Simulation summary

In experiments on unstrained KTaO3 (perovskite, Pm-3m), the electron mass is 0.8 m_e (density-of-states, Seebeck coefficient). We ran GGA-PBEsol on cubic potassium tantalum oxide (-3% biaxial strain in the (001) plane, other dimensions held) and found that its conduction-band effective mass is 0.37 m_0.

When YAlN2 (space group I41/amd) is calculated with GGA-PBE, the conduction-band effective mass is 0.35 m_0.

We ran GGA-PBEsol on a two-dimensional crystal of Sn₂SbPCl₂ (on the lattice of Sn2AsPCl2) (remark: doubtful) and found that its conduction-band effective mass is 0.32 m_0.

When ordered Ge₀.₂₅Si₀.₇₅O₂ (space group C2) (-1% uniaxial strain along [010]) is calculated with optB88-vdW, the conduction-band effective mass is 0.57 m_0.

We ran GGA-PBEsol on GaYN₂ (space group P3m1) and found that its conduction-band effective mass is 0.13 m_0.

We ran PBE+D3(BJ) on WMoSSe3 (space group P3m1) (-1.5% biaxial strain in the (0001) plane) and found that its conduction-band effective mass is 0.53 m_0.

When ordered Ga₀.₄Al₀.₆As (space group R3m) is calculated with GGA-PBE, the conduction-band effective mass is 0.06 m_0.

Experimentally, ZnS (P63mc) has an electron mass of 0.28 m_e (experimental value quoted from Madelung's 1992 compilation). When 2H-zinc(II) sulfide is calculated with r²SCAN, the conduction-band effective mass is 0.20 m_0.